CHGNet 0.3.0 (machine-learned potential) run on Sr₂CuCl₄I₂ (I4/mmm), at 4.5 GPa finished: atomic volume = 27.9 Å³/atom
GFN1-xTB (tight binding) run on Al₅P₄As (I4̄), -2.4% uniaxial strain along [001] finished: atomic volume = 21.3 Å³/atom
PET-OMat-S (machine-learned potential) run on LiCd₃ (P6₃/mmc) finished: atomic volume = 20.4 Å³/atom
DFT (LDA) run on BAlN₂ (P3m1) finished: atomic volume = 8.0 Å³/atom
AM05 run on CoVSe₄ (Cmmm), at 7.5 GPa finished: atomic volume = 17.4 Å³/atom
vdW-DF2 run on HfSeS (P3m1) finished: atomic volume = 26.4 Å³/atom
DFT-PBE run on Na₄SnO₄ (P1̄), -2% uniaxial strain along [001] finished: atomic volume = 15.5 Å³/atom [experimental value: unstrained Na4SnO4 (P-1): volume = 15.05 Å³/atom (293 K, diffraction)]
DFT-PBE run on MoCr₂Si₆ (C222), -0.8% biaxial strain in the (001) plane finished: atomic volume = 12.4 Å³/atom
SevenNet-l3i5 (machine-learned potential) run on Co₂Ni₃Si₁₀ (R3̄m), -1.6% biaxial strain in the (0001) plane finished: atomic volume = 13.0 Å³/atom
DFT (r2SCAN) run on PbSi₃CGe₃ (R3m) finished: atomic volume = 20.1 Å³/atom
GFN1-xTB (tight binding) run on osbornite (TiN), -0.75% biaxial strain in the (001) plane finished: atomic volume = 9.1 Å³/atom [experimental value: unstrained TiN (Fm-3m): volume = 9.49 Å³/atom (diffraction)]
PET-OMat-S (machine-learned potential) run on SnSi₇ (R3) finished: atomic volume = 19.9 Å³/atom
DFT-PBEsol run on HfZrO₄ (P2₁/c) finished: atomic volume = 12.5 Å³/atom
PET-MAD-S 1.6 (machine-learned potential) run on ScBiO₃ (P6₃/mmc) finished: atomic volume = 15.3 Å³/atom [experimental value: ScBiO3 (C2): volume = 13.73 Å³/atom (diffraction)]
PET-MAD-S 1.6 (machine-learned potential) run on Ti₃Ta₅C₄ (P3m1), -1% uniaxial strain along [0001] finished: atomic volume = 13.3 Å³/atom
rSCAN run on WNbSb₂ (P6̄m2) finished: atomic volume = 20.4 Å³/atom
optB88-vdW run on B1 HfC finished: atomic volume = 12.5 Å³/atom
DFT-PBE run on Fe₃Ni₄ (C2/m), -3% biaxial strain in the (100) plane finished: atomic volume = 10.9 Å³/atom
PET-OMAD-S+D3(BJ) (machine-learned potential) run on Ga5As3Sb2 (C2) finished: atomic volume = 24.0 Å³/atom
rev-vdW-DF2 run on WMo₃O₈ (P6̄m2), +2% uniaxial strain along [1-100] finished: atomic volume = 11.6 Å³/atom
PET-OMAD-S+D3(BJ) (machine-learned potential) run on Hf3Ge3N8 (P-6) finished: atomic volume = 14.3 Å³/atom
SevenNet-l3i5 (machine-learned potential) run on Ti2HfCN2 (P3m1) finished: atomic volume = 10.6 Å³/atom
PET-OMat-S+D3(BJ) (machine-learned potential) run on MgHgSe₂ (Pm), +0.5% biaxial strain in the (001) plane finished: atomic volume = 27.7 Å³/atom
DFT-PBEsol run on CsMnCl₃ (R3̄m) (remark: not the ground state) finished: atomic volume = 26.9 Å³/atom [experimental value: volume = 27.94 Å³/atom (diffraction)]
SevenNet-0 (machine-learned potential) run on GeCoSi (F-43m) finished: atomic volume = 13.8 Å³/atom
PET-OMAD-S (machine-learned potential) run on beta-Ge3N4 (P63/m), +0.75% uniaxial strain along [1-100] finished: atomic volume = 12.4 Å³/atom
MACE-MPA-0 (machine-learned potential) run on Hf₄Ni₇Ge₆ (Im3̄m) finished: atomic volume = 14.5 Å³/atom
DFT-PBEsol run on MoAg (Cmmm) finished: atomic volume = 15.7 Å³/atom
DFT-PBE run on RuSi2 (Fm-3m) finished: atomic volume = 15.4 Å³/atom
AM05 run on Ir₃CoAl₆ (P3m1) finished: atomic volume = 14.9 Å³/atom
DFT-PBEsol run on TaTi₂VSi₄ (Pmm2), at 8 GPa finished: atomic volume = 13.6 Å³/atom
r2SCAN+rVV10 run on Cd₄SSe₃ (Pmmm) finished: atomic volume = 22.0 Å³/atom